{"compound": "rhombohedral Co6RuFeSi8", "space_group": "#146", "method": "SevenNet-l3i5 (machine-learned potential)", "volume per atom [A^3/atom]": 11.2}
{"compound": "tetragonal HfGeO4", "space_group": "#115", "method": "GW (G₀W₀@PBE)", "computed Eg [eV]": 2.34}
{"compound": "hexagonal SnGaFe6", "space_group": "#187", "system": "at 5 GPa", "method": "DFT-PBE", "net spin moment [μ_B/atom]": 1.63}
{"compound": "tetragonal CrZr2B2", "space_group": "#127", "method": "PET-OMat-S (machine-learned potential)", "remark": "not the ground state", "elastic stiffness coefficient c44 [GPa]": 137.5, "Poisson's ratio (Hill)": 0.230, "longitudinal acoustic velocity (polycrystalline average) [km/s]": 7.039, "polycrystalline transverse sound velocity [km/s]": 4.171, "Debye characteristic temperature from elastic data [K]": 583.1}
{"compound": "hexagonal CdAu2Ni2Ge", "space_group": "#187", "system": "using the Ni2Cu2CdGe cell parameters", "method": "DFT-PBE", "average nearest-neighbour interatomic distance [angstrom]": 2.497, "mean distance between the gold site and the 14 closest atoms [angstrom]": 2.752}
{"compound": "OsSb2", "space_group": "Pnnm", "system": "-2% uniaxial strain along [100]", "experiment": "unstrained OsSb2 (Pnnm): volume = 21.26 Å³/atom (diffraction)", "method": "DFT-PBEsol", "volume per atom [A^3/atom]": 21.1}
{"compound": "orthorhombic MoNbO5", "space_group": "#38", "system": "at 8 GPa", "method": "DFT-PBE", "volume per atom [A^3/atom]": 13.2}
{"compound": "RbVCrO6", "space_group": "Imma", "system": "at 4 GPa", "method": "DFT (LDA)", "lattice parameter a [angstrom]": 6.729, "unit-cell edge length b [angstrom]": 6.810, "c [angstrom]": 9.588, "calculated density [g/cm³]": 4.299, "average nearest-neighbour interatomic distance [angstrom]": 1.910, "minimum first-shell distance around O [angstrom]": 1.767}
{"compound": "tetragonal SnZrSr2O6", "space_group": "#83", "system": "(001) in-plane biaxial strain of +1%", "method": "DFT-PBE", "electron effective mass [m0]": 0.42}
{"compound": "tetragonal PdCoFe2", "space_group": "#123", "method": "DFT-PBE", "lattice parameter a [angstrom]": 2.744, "c [angstrom]": 6.740, "calculated density [g/cm³]": 9.063, "average nearest-neighbour interatomic distance [angstrom]": 2.515, "minimum first-shell distance around Fe [angstrom]": 2.457, "maximum first-shell bond length around iron [angstrom]": 3.014}
{"compound": "TaVSe5", "space_group": "C2/m", "method": "DFT-PBE", "formation energy from the elements [eV/atom]": -0.37}
{"compound": "hexagonal WTa4N5", "space_group": "#187", "system": "-2% uniaxial strain parallel to [0001]", "method": "LAK", "electronic density of states near the Fermi level (within about 0.2 eV) [states/eV per atom]": 0.188}